DFT results

According to DFT-r2SCAN, orthorhombic gallium monosulfide [Pnnm] (remark: without LO-TO splitting) has a highest phonon wavenumber at q = 0 (without LO–TO splitting) of 399 cm⁻¹. Experimentally, GaS (layered hexagonal, P63/mmc) has a highest zone-centre phonon of 359 cm⁻¹ (Raman spectroscopy).